Ba3V2O3S4 (P63): theory against experiment

Lattice constant c. Calculations give 5.867 Å with DFT-PBEsol and 5.996 Å with DFT-r2SCAN. In the lab it is 5.931 Å (293 K, diffraction).

Volume. Calculations give 22.98 Å³/atom with CHGNet 0.3.0 (machine-learned potential), 22.36 Å³/atom with DFT-r2SCAN, 21.37 Å³/atom with DFT-PBEsol, 22.51 Å³/atom with DFT-HSE06 and 21.93 Å³/atom with r2SCAN+rVV10. In the lab it is 22.12 Å³/atom (293 K, diffraction).

Lattice constant a. Calculations give 10.16 Å with DFT-r2SCAN and 10.04 Å with DFT-PBEsol. Experiment gives 10.166 Å (293 K, diffraction).